evGW0@r2SCAN run on C2N2H5Cl in Cmc21, ultrathin sheet, layer count 1 (remark: doubtful) finished: calculated minimum direct energy gap = 10.35 eV
sX-LDA run on Cs2AgIrCl6 in Fm-3m, (110) surface, 10.7 Å film finished: calculated minimum direct energy gap = 1.496 eV
DFT (PBEsol) run on trirutile LiNbWO6, (100) facet, film thickness 9.4 Å finished: calculated minimum direct energy gap = 2.977 eV
GW (G₀W₀@r2SCAN) run on rock-salt LiI, (110) facet, film thickness 8.4 Å finished: calculated minimum direct energy gap = 6.527 eV; vs experiment: bulk LiI (NaCl structure, Fm-3m): band gap = 6.1 eV
HSEsol run on AgHgSI in P212121, (010) facet, film thickness 3.8 Å finished: calculated minimum direct energy gap = 3.110 eV
HISS run on Ag2GeTe3 in Cmc21 finished: calculated minimum direct energy gap = 1.011 eV
hybrid DFT (HSE06) run on TlCdBr3 in Pnma, (010) facet, film thickness 6.1 Å finished: calculated minimum direct energy gap = 4.431 eV
hybrid DFT (HSE06) run on KAsF6 in C2/m, (010) surface, 11.5 Å film finished: calculated minimum direct energy gap = 8.424 eV
BEEF-vdW run on CdSnCl6 in R-3 finished: calculated minimum direct energy gap = 2.147 eV
hybrid DFT (HSE06) run on In2PSb in Ima2, (010) facet, film thickness 11.0 Å finished: calculated minimum direct energy gap = 1.104 eV
HISS run on Pb4SnSe2Te3 in Imm2, (010) surface, 6.3 Å film finished: calculated minimum direct energy gap = 1.561 eV
GW (G₀W₀@r2SCAN) run on ZrSnS4 in Pmc21, ultrathin sheet, 2 ML finished: calculated minimum direct energy gap = 2.284 eV
HSE12s run on ScNbO4 in C2/m, (100) facet, film thickness 12.3 Å finished: calculated minimum direct energy gap = 5.275 eV; vs experiment: bulk ScNbO4 (monoclinic wolframite-type, P2/c): band gap = 4.8 eV (powder, UV-vis diffuse reflectance)
DFT (r2SCAN) run on Ca2MgS3 in Immm finished: calculated minimum direct energy gap = 3.659 eV
hybrid DFT (HSE06) run on In2SnMoO8 in Cmmm, (010) facet, film thickness 10.4 Å finished: calculated minimum direct energy gap = 2.335 eV
hybrid DFT (HSE06) run on CuGaOS in P21/c, (001) facet, film thickness 8.8 Å finished: calculated minimum direct energy gap = 2.480 eV
TASK run on BaBi2O4 in R-3m, ultrathin sheet, 3 ML finished: calculated minimum direct energy gap = 3.990 eV
hybrid DFT (HSE06) run on Al4P2AsSb in P3m1, (11-20) facet, film thickness 4.0 Å finished: calculated minimum direct energy gap = 2.729 eV
HISS run on Al3PAs2 in C2, (100) facet, film thickness 17.8 Å finished: calculated minimum direct energy gap = 1.948 eV
hybrid DFT (HSE06) run on LiZrRhPb in F-43m, (110) facet, film thickness 13.7 Å finished: calculated minimum direct energy gap = 0.256 eV
hybrid DFT (HSE06) run on YBiSe in P4/nmm, (100) facet, film thickness 8.4 Å finished: calculated minimum direct energy gap = 1.229 eV
rVV10 run on half-Heusler ZrNiGe finished: calculated minimum direct energy gap = 1.004 eV
hybrid DFT (HSE06) run on MgHg2S3 in Imm2, (010) facet, film thickness 6.1 Å finished: calculated minimum direct energy gap = 2.486 eV
hybrid DFT (HSE06) run on InGa3N2Sb2 in Cm, (010) facet, film thickness 9.5 Å finished: calculated minimum direct energy gap = 0.991 eV
DFT (PBEsol) run on InGaAsSb in Cm, (010) facet, film thickness 4.3 Å finished: calculated minimum direct energy gap = 1.447 eV
hybrid DFT (HSE06) run on Sc6TeO12 in R-3 finished: calculated minimum direct energy gap = 5.571 eV
DFT (r2SCAN) run on KAlS2 in C2/c, (001) facet, film thickness 7.6 Å finished: calculated minimum direct energy gap = 3.481 eV
r2SCAN+SOC run on Rb2NaP in P63/mmc finished: calculated minimum direct energy gap = 0.635 eV
HISS run on Tl2HgSe2 in Pbam, (010) facet, film thickness 5.7 Å finished: calculated minimum direct energy gap = 2.178 eV
hybrid DFT (HSE06) run on CoPTe in P21/c, (001) surface, 11.5 Å film finished: calculated minimum direct energy gap = 0.404 eV
hybrid DFT (HSE06) run on CdF2 in P42/mnm, (110) facet, film thickness 18.1 Å finished: calculated minimum direct energy gap = 4.413 eV; vs experiment: bulk CdF2 (Fm-3m): smallest direct gap = 8.7 eV
HSEsol run on Hf3Pt2Se10 in C2/m, sheet, 1 layer finished: calculated minimum direct energy gap = 1.356 eV